Calculated properties

crystal, space group, case, method, remark, result, measured
In2TeN, R-3m, -, PBE, -, V/N 21.0 Å³/atom, -
Sr2SnZrO6, P4/mmm, -, optB88-vdW, doubtful: it includes the strain energy of another functional's geometry, heat of formation -3.07 eV per atom, -
Sr2ZrTiO6, Pmm2, -, PBE, doubtful, harmonic average of the effective mass of holes over crystal directions 1.507 m_e, -
Cd2HgSeTe2, P3m1, -, r2SCAN, -, V/N 33.3 Å³/atom, -
SrCaC2O6, Pmc21, +2.25% biaxial strain in the (001) plane, PBE, -, energy difference ΔE with respect to the unstrained lattice 3.761 meV per atom; average in-plane stress (σxx + σyy)/2 (tensile > 0) 2.270 GPa, -
Zn2SnGeO6, R3, -, PBE+U, -, computed Eg^dir 1.380 eV, -
PtNi3Ge2Si2, Pm, +2.4% biaxial strain in the (100) plane, AM05, -, average DOS within approximately ±0.2 eV of the Fermi level 0.337 states/eV per atom; energy difference ΔE with respect to the unstrained lattice 10.90 meV per atom; average in-plane stress (σxx + σyy)/2 (tensile > 0) 4.985 GPa, -
MgSc4CdAl2, R-3m, -, PET-OMat-S (machine-learned potential), -, heat of formation -0.33 eV per atom, -
VRh2Sn, I4/mmm, +1% biaxial strain in the (001) plane, PBEsol, -, V/N 15.0 Å³/atom, unstrained VRh2Sn (I4/mmm): volume 15.04 Å³/atom (diffraction)
AgAlSn, I4mm, -, PBEsol, -, heat of formation 0.05 eV per atom, -
Li2BiNbO6, R3, -, SevenNet-0 (machine-learned potential), -, stiffness matrix element C44 56.80 GPa; Voigt-Reuss-Hill Poisson ratio ν_VRH 0.238; longitudinal acoustic velocity (polycrystalline average) 5.060 km s⁻¹; vt (polycrystal) 2.968 km s⁻¹; elastic-constant Debye temperature TD 432.9 K, -
ScInN2, R-3m, +1% biaxial strain in the (0001) plane, PBE, -, energy difference ΔE with respect to the unstrained lattice 3.126 meV per atom; average in-plane stress (σxx + σyy)/2 (tensile > 0) 3.986 GPa, -